DFT results

[GGA-PBEsol] ZrCuSn (Pnma), (010) surface, 4.3 Å film: average DOS within approximately ±0.2 eV of the Fermi level = 0.866 states/eV per atom
[GGA-PBEsol] ordered Ba0.5Sr0.5 (10-10) (P-3m1, No. 164), 11.0 Å thin film: theoretical energy band gap = 0.00 eV
[HSE] Ta9VMo6 (Cm, No. 8), dopants far apart (remark: doubtful: it includes the strain energy of another functional's geometry): defect pairing energy (negative when pairing is favourable) = -0.092 eV
[GGA-PBEsol] BaSr2ReO6 (I4/m, No. 87): magnetic moment per atom = 0.07 μB/atom
[r²SCAN] Nb3SnC (Cmcm, No. 63): formation energy from the elements = -0.45 eV per atom
[HSE] Cs2SrCdAs2 (P-4m2, No. 115), neutral arsenic-on-cadmium antisite, 48 atoms/cell: theoretical widest band gap in the vicinity of the Fermi level = 0.585 eV, theoretical energy gap between occupied and unoccupied states = 0.585 eV, M_tot per cell = 1 μB, highest spin moment of any atom = 0.254 μB
[r²SCAN] SrMnNiAs2 (100) (I-4m2, No. 119), 6.0 Å thin film: average DOS within approximately ±0.2 eV of the Fermi level = 0.460 states/eV per atom, spin polarization ratio near the Fermi energy = -9.44 %, highest spin moment of any atom = 3.635 μB
[r2SCAN+rVV10] WMo7 (R-3m): average DOS within approximately ±0.4 eV of the Fermi level = 0.603 states/eV per atom
[r²SCAN] RbNbAsO5Cl (P4/nmm), (100) surface, 6.7 Å film: IP = 7.26 eV
[r2SCAN+rVV10] Fe3Ni (0001) (R-3m, No. 166), 4.8 Å thin film: WF = 4.17 eV
[HSE] TaPd14Cu (P4/mmm, No. 123), neutral copper-on-palladium antisite (site 3 of 5), 32 atoms per supercell, pure elements as reference (remark: doubtful: it includes the strain energy of another functional's geometry): formation energy E_f = -0.14 eV
[r²SCAN] TiMo2 (I4/mmm, No. 139): unit-cell edge length a = 3.136 Å, lattice constant c = 9.578 Å, mass density = 8.452 g cm⁻³, mean nearest-neighbour distance = 2.695 Å, smallest interatomic separation = 2.657 Å
[SevenNet-0 (machine-learned potential)] La2Cu2O5 (100) (C2/m, No. 12), 18.3 Å thin film: specific surface energy = 0.47 J m⁻²
[HSE] La3Co2Sn7 (P2/m, No. 10), substitutional zinc on the cobalt site, 1 of 4 replaced: substitution energy = -0.24 eV
[GGA-PBEsol] Ti6ZnBi (Pm-3), Mg substituting for Bi, 1 in 4: substitution energy = 1.46 eV
[r²SCAN] In3Al2P3Sb2 (Imm2): hole effective mass (harmonic mean over directions) = 0.203 m_0
[MS1] SrTiO3 (Amm2) (remark: doubtful): V/N = 12.1 Å^3/atom; vs observed: SrTiO3 (Pm-3m): volume 11.91 Å³/atom (diffraction)
[PET-OMat-S+D3(BJ) (machine-learned potential)] BiSbSSe2 (P2/m): modulus of rigidity (Hill average) = 18.68 GPa, E_Hill = 47.86 GPa, maximum phonon frequency at Γ (simulation cell) = 228.2 cm-1, Voigt-Reuss-Hill Poisson ratio ν_VRH = 0.281
[HISS] MoPd2 (I4/mmm, No. 139), substitutional indium on the palladium site, 1 of 18 replaced: average DOS within approximately ±0.4 eV of the Fermi level = 0.542 states/eV per atom
[r²SCAN] Ti2Fe3Pt4 (C2/m): bulk elastic modulus = 204 GPa
[GGA-PBEsol] NbVP (P31m, No. 157), substitutional molybdenum on the vanadium site, 1 of 9 replaced: substitution energy = 0.54 eV
[r²SCAN] Sr2Rh5Zn5 (Pmmm, No. 47), neutral rhodium-on-zinc antisite (next to 4 Rh and 4 Zn), 24 atoms per supercell, pure elements as reference: formation energy E_f = 0.53 eV
[GGA-PBEsol] V3W6Cr2, (110) film, about 8 Å thick (on the ordered crystal's own axes), with Fe for the outermost Cr: average DOS within approximately ±0.2 eV of the Fermi level = 0.864 states/eV per atom, spin polarization ratio near the Fermi energy = 0.18 %, highest spin moment of any atom = 2.131 μB
[r²SCAN] CaAg2GeS4 (100) (I222, No. 23), 13.5 Å thin film: IP = 5.84 eV